First-principles data

Q: What does HSE03 give for HfVO4 (space group P2_1, monoclinic)?
A: The magnetic moment is 0.2 Bohr magnetons per atom.

Q: What does r2SCAN give for TaWMoAl (space group F-43m)?
A: The calculated energy band gap is 0.0 eV.

Task: estimate the HSE06 result for Zn4TeSeS2 (space group Cm, monoclinic).
Answer: calculated energy band gap 2.0 eV

Task: estimate the PET-OMat-S (machine-learned potential) result for ordered Cd0.875Zn0.125S (space group P3m1, trigonal) (+1.6% (11-20) biaxial strain).
Answer: total energy per atom referenced to zero strain 3.269 meV/atom and average of the two in-plane principal stresses (tension taken as positive) 1.305 GPa

When FePt (P4/mmm) is measured, the net moment is 1.7 μB/atom.
Q: What does WC give for FePt (space group Pm-3m) (remark: not the ground state)?
A: The magnetic moment is 1.7 Bohr magnetons per atom.

Q: What does r2SCAN give for RuCo2NiSi8 (space group C2/m) (+1% biaxial strain in the (100) plane)?
A: The maximum first-shell Co–neighbour separation r_max is 2.351 angstrom and the strain perpendicular to the (100) plane is -0.891 %.

Q: What does r2SCAN give for CrNbCSi (space group R3m, rhombohedral)?
A: The magnetic moment is 0.5 Bohr magnetons per atom.

Q: What does PET-MAD-S 1.6 (machine-learned potential) give for PbZnS2 (space group I4/mcm, tetragonal)?
A: The wavenumber of the lowest-lying optical phonon at the Brillouin zone centre (negative if imaginary) is -58.28 cm-1.